Computed values

[DFT (PBEsol)] rhombohedral ZnGeHf2O6 [R3, #146]: computed E_g = 2.27 eV
[PBE+rVV10L] monoclinic MoReS2Te2 [Cm, #8]: computed E_g = 0.00 eV
[HSE06+D3(BJ)] Hg3STe2 [P3m1]: computed E_g = 0.00 eV
[HSE06@PBE] WSSe [P-3m1]: computed E_g = 1.16 eV [experimental value: WSSe (P3m1): optical gap 1.9 eV (film, 1 layer, 0 K, photoluminescence)]
[DFT (PBEsol)] trigonal Sc2AlN3(10-10) slab [P-3m1, #164], film thickness 13.4 Å: computed E_g = 0.84 eV
[HSE06@PBE] monoclinic AgBP2S6 [C2, #5], two-dimensional structure, 3L: computed E_g = 2.17 eV
[DFT (PBEsol)] cubic ordered Na2Se0.25S0.75 [Pm-3m, #221]: computed E_g = 2.30 eV
[HSE06 hybrid DFT] trigonal Al3P2As(11-20) slab [P3m1, #156], film thickness 3.9 Å: computed E_g = 2.89 eV
[HSE06@PBE] cubic Cs2ZrI6(111) slab [Fm-3m, #225], film thickness 20.0 Å: computed E_g = 3.09 eV
[HSE06 hybrid DFT] orthorhombic Zr4CrN5(010) slab [Immm, #71], film thickness 4.5 Å: computed E_g = 0.00 eV
[DFT-LDA] rhombohedral VGe2Sb(11-20) slab [R3m, #160], film thickness 3.6 Å: computed E_g = 0.29 eV
[DFT (PBEsol)] cubic BN(110) slab [F-43m, #216], film thickness 11.5 Å: computed E_g = 2.39 eV [experimental value: bulk BN (cubic (zincblende), F-43m): band gap 6.0 eV (indirect)]
[HSE06@PBE] rhombohedral CsSbF6(11-20) slab [R-3, #148], film thickness 4.1 Å: computed E_g = 7.73 eV
[HSE06@PBE] half-Heusler NbRuSb [F-43m]: computed E_g = 1.12 eV
[GLLB-SC] TiSiC2 [P63mc]: computed E_g = 2.21 eV
[DFT (PBE)] Fe, (001) film, about 7 Å thick, with Co for the outermost Fe: computed E_g = 0.00 eV
[revPBE+D3] Al2AsSb [Cm]: computed E_g = 1.13 eV
[HSE06@PBE] monoclinic Sn3SiGe2C6 [Cm, #8]: computed E_g = 1.92 eV
[DFT (PBE)] monoclinic ZrO2(010) slab [P2_1/c, #14], film thickness 10.5 Å: computed E_g = 1.98 eV [experimental value: bulk ZrO2 (P21/c): band gap 5.5 eV]
[r2SCAN meta-GGA] Rh2Sn [Pnma], (010) surface, 8.4 Å film: computed E_g = 0.00 eV
[r2SCAN+rVV10] TaMoSe3S, two-dimensional structure: computed E_g = 0.00 eV
[HSE06 hybrid DFT] trigonal MgCd2Te3(11-20) slab [P3m1, #156], film thickness 7.0 Å: computed E_g = 2.51 eV
[HSE06@PBE] wurtzite MgTe(10-10) slab, film thickness 4.0 Å: computed E_g = 3.60 eV [experimental value: bulk MgTe (β, wurtzite, P63mc): band gap 3.49 eV (direct)]
[DFT-LDA] fcc Co(111) slab, film thickness 10.1 Å: computed E_g = 0.00 eV [experimental value: bulk Co (A1, Fm-3m): band gap 0 eV (metallic, no gap)]